{"compound": "CaMg2Bi2 intermetallic", "space_group": "P-3m1, no. 164", "method": "PET-OMAD-S (machine-learned potential)", "mean atomic volume [Å3/atom]": 29.4, "experiment": "volume = 29.57 Å³/atom (173 K, diffraction)"}
{"compound": "PtAg3 intermetallic", "space_group": "P2/m, no. 10", "method": "revPBE", "average DOS within approximately ±0.2 eV of the Fermi level [states/eV per atom]": 0.340, "Fermi-surface average of vF [10⁵ m/s]": 8.173}
{"compound": "ordered PtS0.5Se1.5", "space_group": "P21/m, no. 11", "system": "under uniaxial strain of -1% in the [001] direction", "method": "PBE+D3(BJ)", "average DOS within approximately ±0.4 eV of the Fermi level [states/eV per atom]": 0.220, "strain energy Es [meV per atom]": 0.822, "longitudinal stress in uniaxial tension (+) or compression (−) [GPa]": -1.342}
{"compound": "ordered InGa0.5Al0.5O3", "space_group": "P-6m2, no. 187", "method": "SevenNet-l3i5 (machine-learned potential)", "mean atomic volume [Å3/atom]": 11.6}
{"compound": "CSi3", "space_group": "P3m1", "method": "PET-MAD-S 1.6 (machine-learned potential)", "mean atomic volume [Å3/atom]": 14.5}
{"compound": "HfMnPb intermetallic", "space_group": "P-62c, no. 190", "method": "PBE", "highest spin magnetic moment among all atomic sites [Bohr magnetons]": 2.690}
{"compound": "Co5Ni2Cu intermetallic", "space_group": "P3m1, no. 156", "system": "cell parameters taken from Co5Ag2Cu", "method": "PBEsol", "mean nearest-neighbor separation [angstrom]": 2.530, "Ni-site bond length averaged over the 12 nearest neighbours [angstrom]": 2.592}
{"compound": "SrClI", "space_group": "F-43m, no. 216", "method": "GW (G0W0 from PBE)", "theoretical smallest direct gap [eV]": 6.322}
{"compound": "cubic fluorite tin dioxide", "method": "vdW-DF-C09", "mean atomic volume [Å3/atom]": 11.3, "experiment": "SnO2 (P42/mnm): volume = 11.97 Å³/atom (diffraction)"}
{"compound": "YPtBi", "space_group": "F-43m", "system": "+2% uniaxial strain along [111], other dimensions held", "method": "PBE", "strain energy Es [meV per atom]": 4.175, "longitudinal stress in uniaxial tension (+) or compression (−) [GPa]": 2.653}
{"compound": "yttrium titanium oxide (YTiO3)", "space_group": "P63/mmc, no. 194", "method": "rSCAN", "average DOS within approximately ±0.2 eV of the Fermi level [states/eV per atom]": 0.493, "spin polarisation near the Fermi level [%]": 60.10, "highest spin magnetic moment among all atomic sites [Bohr magnetons]": 0.462, "experiment": "YTiO3 (Pnma): ordered moment = 0.77 μB (powder, for Ti, low temperature, neutron diffraction)"}
{"compound": "Ga2AlAs2Sb", "space_group": "Imm2, no. 44", "method": "PET-MAD-S 1.6 (machine-learned potential)", "lowest optical-branch frequency at the BZ center (negative for an imaginary mode) [cm-1]": 67.01}
{"compound": "Ni3GeS4O", "space_group": "P-6m2, no. 187", "method": "CHGNet 0.3.0 (machine-learned potential)", "C11 [GPa]": 158.9, "C12 [GPa]": 113.7, "C13 [GPa]": 66.37, "C33 [GPa]": 316.4, "C44 [GPa]": -6.49}
{"compound": "ordered Ga0.25Al0.75Sb0.5As0.5", "space_group": "Pm, no. 6", "system": "under uniaxial strain of +2% in the [010] direction, other dimensions fixed", "method": "r2SCAN", "remark": "without LO-TO splitting", "top zone-centre optical mode [cm-1]": 348}
{"compound": "SnSb2Te4", "system": "atomically thin sheet, strained +2% along both in-plane axes", "method": "rSCAN", "ionization potential [eV]": 5.13}
{"compound": "titanium dioxide", "space_group": "P6222, no. 180", "method": "LDA", "remark": "without LO-TO splitting", "top zone-centre optical mode [cm-1]": 1010, "experiment": "TiO2 (rutile, P42/mnm): highest zone-centre phonon = 826 cm⁻¹ (B2g, highest Raman-active mode)"}
{"compound": "mercury beryllium sulfide (HgBe3S4)", "space_group": "Pm, no. 6", "system": "at a pressure of 4.5 GPa", "method": "PBEsol", "hole eff. mass (directional harmonic avg.) [m₀]": 0.574}
{"compound": "ordered GaTe0.5Se0.5", "space_group": "R3m, no. 160", "system": "(0001)-plane biaxial strain: -1.5%, cell clamped out of plane", "method": "PBE+D3(BJ)", "remark": "without LO-TO splitting", "top zone-centre optical mode [cm-1]": 300}
{"compound": "Mn2AuZn intermetallic", "space_group": "P4/mmm, no. 123", "system": "under uniaxial strain of -1.5% in the [001] direction", "method": "PBE", "net magnetization [μB per atom]": 0.00}
{"compound": "ordered Ta0.5Nb0.5N", "space_group": "Imm2, no. 44", "system": "+1.6% equibiaxial strain in (001)", "method": "PBE", "average DOS within approximately ±0.2 eV of the Fermi level [states/eV per atom]": 0.051, "strain energy Es [meV per atom]": 12.47, "half-trace of the in-plane stress tensor (compression negative) [GPa]": 11.26}
{"compound": "B20 manganese monogermanide", "method": "PBEsol", "average DOS within approximately ±0.2 eV of the Fermi level [states/eV per atom]": 0.658, "spin polarisation near the Fermi level [%]": 3.85, "highest spin magnetic moment among all atomic sites [Bohr magnetons]": 1.992, "experiment": "ordered moment = 1.81 μB (for Mn, in a model of a helix of constant moment, at 1.8 K, by neutron diffraction, on a powder)"}
{"compound": "beta-quartz germanium dioxide", "system": "at a pressure of 8 GPa", "method": "PBEsol", "remark": "doubtful", "theoretical band-gap energy [eV]": 3.58, "experiment": "GeO2 (rutile, P42/mnm) at ambient pressure: band gap = 4.68 eV (10 K, optical absorption)"}
{"compound": "Pd3Au3Sn2", "space_group": "R3m", "method": "PBEsol", "average DOS within approximately ±0.2 eV of the Fermi level [states/eV per atom]": 0.441}
{"compound": "Ge2Bi2Te5", "space_group": "Cm, no. 8", "system": "(100)-plane biaxial strain: +2%, cell clamped out of plane", "method": "PBE", "remark": "doubtful", "hole eff. mass (directional harmonic avg.) [m₀]": 0.539}